Computed values

## Eu3Bi2 (space group P-3m1)
HSE06 results
remark: doubtful
calculated energy band gap: 0.27 eV

## ZrSn2S5Se (space group P3m1, no. 156)
PBEsol results
calculated energy band gap: 0.43 eV

## calcium mercury oxide Ca2HgO3 (space group R-3m, no. 166), on the lattice of Cd2HgO3
HSE06 results
calculated energy band gap: 3.51 eV

## InGaAsSb (space group Pmm2, no. 25), -4.5% uniaxial strain along [100]
CAM-B3LYP results
remark: doubtful: the step to a band edge, which was taken from another method's bands, may not hold here
calculated energy band gap: 2.44 eV

## SnGe2Pb5 (space group R3m)
MS2 results
calculated energy band gap: 0.00 eV

## Al2In2PAsSb2 (space group Cm)
HISS results
calculated energy band gap: 0.80 eV

## galena (PbS) (space group Fm-3m, no. 225), +4.5% shear strain between [110] and [001]
rev-vdW-DF2 results
calculated energy band gap: 0.24 eV
observed: unstrained PbS (Fm-3m): band gap = 0.41 eV (powder, diffuse reflectance)

## cadmium tin oxide CdSnO3 (space group Cmcm, no. 63)
N12 results
calculated energy band gap: 0.87 eV
observed: CdSnO3 (Pnma): band gap = 3.0 eV (powder)

## Sn7Se5Te2 (space group R-3m, no. 166), +6.75% shear strain between [11-20] and [0001]
HSE06 results
calculated energy band gap: 0.00 eV

## cadmium zinc tin arsenide CdZnSn2As4 (space group I-4, no. 82), at 1.5 GPa
LDA results
calculated energy band gap: 0.00 eV

## In5P4As (space group Imm2, no. 44)
Hartree-Fock results
calculated energy band gap: 6.58 eV

## LuAgSeTe (space group R-3m, no. 166)
HSE06 results
calculated energy band gap: 1.99 eV

## scandium telluride Sc2Te3 (space group C2/c, no. 15)
WC results
calculated energy band gap: 0.00 eV

## titanium iridium cobalt germanide TiIrCoGe (space group I-4m2, no. 119), +1% uniaxial strain along [001]
r2SCAN+rVV10 results
calculated energy band gap: 0.00 eV

## Hf3NbC2N2 (space group P-6m2, no. 187), on the lattice of Hf3ZrC2N2
SG4 results
calculated energy band gap: 0.00 eV

## Sc2NbAlC (space group P4/mmm)
HSE12s results
calculated energy band gap: 0.00 eV

## Na2CN2 (space group C2/m, no. 12)
HSE06 results
calculated energy band gap: 4.23 eV

## Sc2AlN3 (space group C2/m), on the lattice of Sc2GaN3
r2SCAN results
calculated energy band gap: 0.77 eV

## B2NP (space group P-4m2, no. 115), +0.8% biaxial strain in the (001) plane
LDA results
calculated energy band gap: 0.38 eV

## Ba2NF (space group R-3m, no. 166), +1.6% biaxial strain in the (0001) plane
HSEsol+SOC results
calculated energy band gap: 1.79 eV

## NaAsTe2 (space group R3m, no. 160)
PBEsol results
calculated energy band gap: 0.58 eV

## AlPt intermetallic (space group Pmma, no. 51)
HISS results
calculated energy band gap: 0.00 eV
observed: AlPt (cubic chiral B20 (FeSi type), P213): band gap = 0 eV (metallic, no gap)

## K3Br2Cl (space group Cmcm, no. 63)
LDA results
calculated energy band gap: 4.11 eV

## TaRh2Cu intermetallic (space group Fm-3m, no. 225)
optB86b-vdW results
calculated energy band gap: 0.00 eV